We ran PBEsol on NbW2C3 in P63/mmc (remark: doubtful) and found that its density of states within about 0.4 eV of the Fermi level is 0.296 states/eV per atom.

When niobium hemicarbide in P-3m1, trigonal (+0.5% biaxial strain in the (0001) plane) is calculated with WC, the density of states within about 0.2 eV of the Fermi level is 0.493 states/eV per atom.

When AlGaN2 in P4/mmm, tetragonal (+1.6% biaxial strain in the (001) plane, other dimensions held) is calculated with LDA, the energy relative to the unstrained cell is 7.928 meV/atom and the mean in-plane stress, positive in tension is 8.707 GPa.

We ran r2SCAN on niobium(III) nitride in I4_1md, tetragonal and found that its elastic constant C33 is 646.0 GPa, its elastic constant C44 is 221.0 GPa, its Poisson's ratio (Hill average) is 0.203, its longitudinal speed of sound in a polycrystal is 8.974 km/s, its transverse speed of sound in a polycrystal is 5.475 km/s and its elastic Debye temperature is 812.7 K. As measured, NbN (hexagonal epsilon-NbN, P63/mmc) has a Poisson's ratio of 0.272 (ceramic, 300 K, ultrasonic interferometry), a longitudinal speed of sound of 8.77 km/s (ceramic, 300 K, ultrasonic interferometry), a transverse speed of sound of 4.91 km/s (ceramic, 300 K, ultrasonic interferometry) and a Debye temperature of 738 K (ceramic, 300 K, from elastic constants, ultrasonic interferometry).